First-principles data

crystal	space group	system	functional	remark	result	measured
MgCoGa2(110) surface	Pnma	non-spin-polarized	r2SCAN	-	work function 4.2 eV	-
YBi7W2Te2O24	P1	neutral point defect V_O, O-rich conditions	r2SCAN+U	-	formation energy 1.5 eV	-
half-Heusler yttrium platinum antimonide	-	-	r2SCAN	-	density 9.44 g/cm³; energy above competing phases -173 meV/atom; cohesive energy 5.47 eV/atom	-
CuAlTe2	I-42d	-	r2SCAN+rVV10	-	density 5.30 g/cm³; energy above competing phases -33 meV/atom; cohesive energy 3.60 eV/atom	density 5.5 g/cm³ (chalcopyrite)
AuRhS2	P63/mmc	-	HSE06	-	computed least direct gap 2.02 eV; computed band gap with spin-orbit coupling 1.51 eV	-
YRh3(11-26) surface	R-3m	-	r2SCAN	-	work function 4.1 eV	-
In2Ti6N7(0001) surface	P-3m1	-	r2SCAN	-	surface energy 0.3 J/m²	-
Zr9C4O2	P-3c1	-	r2SCAN	-	formation energy -1.3 eV per atom	-
Be2NF	P-4m2	-	r2SCAN+rVV10	-	formation energy -1.9 eV per atom	-
W3CoB3	Cmcm	-	r2SCAN	-	formation energy -0.4 eV per atom	-
NaLi3TiTeSe3	Pnma	-	r2SCAN+rVV10	-	density 3.42 g/cm³; energy above competing phases 34 meV/atom; cohesive energy 3.66 eV/atom	-
Ca2AuO2Cl	R-3m	-	the study of doping limits (r2SCAN, against HSE06's band edges)	-	p-type doping limit above the valence-band top -0.39 eV; n-type doping limit below the conduction-band bottom 1.39 eV	-
Ca2Ru2Al2B	I4/mmm	-	r2SCAN	-	volume 19 Å³ per atom	-
Bi4ThO12(0001) surface	P-31m	-	HSE06, as a correction to r2SCAN+rVV10	-	ionisation energy by HSE06 10.03 eV; electron affinity by HSE06 at the most stable face 7.45 eV	-
2H-molybdenum ditelluride	-	-	r2SCAN+rVV10	-	density 7.57 g/cm³; energy above competing phases -79 meV/atom; cohesive energy 3.98 eV/atom	density 7.7 g/cm³, cohesive energy 4.05 eV per atom (heats of formation)
CsBe2ScAl6V2O18	R-3m	-	r2SCAN	-	volume 11 Å³ per atom	-
Cu2AuO4(110) surface	C2/c	-	r2SCAN+U+rVV10	may be polar	surface energy 1.3 J/m²	-
Ti2BC(40-3) surface	C2/m	-	PET-MAD, on structures that it relaxed and DFT didn't	on (40−3), with the saddle 1.02 eV below the gas	barrier to splitting gaseous H2O by a learned potential, which relaxed the structures 0.00 eV	-
WIrPt2	I-4m2	-	r2SCAN	-	formation energy -0.2 eV per atom	-
Ba3Pd2Te	Pmmn	-	r2SCAN+rVV10	-	shear modulus 16 GPa; Young's modulus 41 GPa	-
Sb7Te	R-3m	(10-17) surface	r2SCAN+rVV10	-	work function 4.3 eV	-
Mg2Cd3TeS4	I-4m2	-	HSE06	-	computed least direct gap 1.91 eV	-
WMo2C3	P-6m2	-	r2SCAN	-	formation energy -0.2 eV per atom	-
Y3AlN	Pm-3m	-	r2SCAN	-	volume 22 Å³ per atom	-
Si2H2S3	Pnma	point defect P_S	r2SCAN+rVV10, against HSE06's band edges	-	defect's donor level, below the conduction-band bottom 2.67 eV; defect's acceptor level, above the valence-band top 2.36 eV; defect's deepest level, from the nearer band edge 2.17 eV; peak energy of the acceptor's emission 1.93 eV; defect's classical barrier to capture 2.19 eV	-
BaTb2O4	C2/m	-	r2SCAN	-	density 7.74 g/cm³; energy above competing phases 25 meV/atom	-
PtZrSbS4Br3	P-1	-	r2SCAN+rVV10	-	density 4.80 g/cm³; energy above competing phases 95 meV/atom; cohesive energy 4.00 eV/atom	-
Ag16Cu7Rh(PO4)8	P1	-	r2SCAN	-	density 6.14 g/cm³; energy above competing phases 97 meV/atom; cohesive energy 4.29 eV/atom	-
Cs15Ca16PdI16Br32	Cm	-	r2SCAN0	-	volume 39 Å³ per atom	-
La3Si6N11	P4bm	-	r2SCAN+U, at the ground state's structure	-	estimated depth of Ce³⁺'s 5d level below the conduction band 0.56 eV	-
CdZn3O4	P21	-	DD-r2SCANH with spin-orbit coupling	-	computed band gap 2.5 eV	CdZn3O4 (alloy, P63mc): band gap 2.46 eV (film, near-band-edge luminescence)
Y3GeC	Pnma	-	PBEsol	-	formation energy -0.6 eV per atom	-